DFT results

crystal; space group; case; measured; theory; remark; EA [eV]
trigonal InGaSeTe; P3m1, no. 156; sheet, 2-layer-thick film; -; LDA; doubtful; 5.10
α-germanium monosulfide; -; sheet, 3-layer-thick film; GeS (Pnma): electron affinity 4.11 eV (photoemission ionisation energy minus band gap); vdW-DF-C09; -; 3.73